Simulation summary

At the DFT-r2SCAN level, tetragonal Na₂Zn₃Sn₂S₈ (No. 81) shows a V/N of 23.6 A^3/atom.
At the DFT-PBEsol level, SnGe2Si (I-42d) shows a V/N of 24.5 A^3/atom.
According to DFT-r2SCAN, monoclinic Ca₄SnAs₄ (No. 9) has a V/N of 27.0 A^3/atom.
According to r2SCAN+rVV10, orthorhombic Na₅PS₄Br₂ (No. 38) has a V/N of 24.6 A^3/atom.
According to DFT-PBEsol, CsCr6Te8 (P-3) has a V/N of 23.9 A^3/atom.
In the lab, Ge (Fd-3m) shows a volume of 22.64 Å³/atom (298 K, diffraction). According to r2SCAN+rVV10, rhombohedral Ge (No. 166) has a V/N of 22.6 A^3/atom.
According to r2SCAN+rVV10, monoclinic Rb₂SrTaO₃N (No. 7) has a V/N of 17.1 A^3/atom.
According to DFT-r2SCAN, monoclinic KLa₆Hf₁₀Se₆S₂₀ (No. 12) has a V/N of 25.2 A^3/atom.
In the lab, ZnTe (P63mc) shows a volume of 27.59 Å³/atom (diffraction). At the DFT-r2SCAN level, wurtzite ZnTe shows a V/N of 28.6 A^3/atom.
According to DFT-r2SCAN, tetragonal IrCu₂Zn (No. 123) has a V/N of 12.6 A^3/atom.
At the DFT-r2SCAN level, AgCu3O4 (Pmmm) shows a V/N of 11.8 A^3/atom.
Experimentally, Pb2YSbO6 (C2/c) has a volume of 14.33 Å³/atom (300 K, diffraction). At the DFT-r2SCAN level, monoclinic Pb₂YSbO₆ (No. 14) shows a V/N of 14.3 A^3/atom.
At the r2SCAN+rVV10 level, Ba2AgAs (Fm-3m) shows a V/N of 31.6 A^3/atom.
At the r2SCAN+rVV10 level, orthorhombic CsBaTi₅NbSb₈ (No. 42) shows a V/N of 25.4 A^3/atom.
According to r2SCAN+U+rVV10, Cs2Ni5Al2O6(AsO4)2 (P-1) has a V/N of 13.1 A^3/atom.
At the DFT-r2SCAN level, cubic Ti₆Nb₂₁C₂₆ (No. 225) shows a V/N of 11.2 A^3/atom.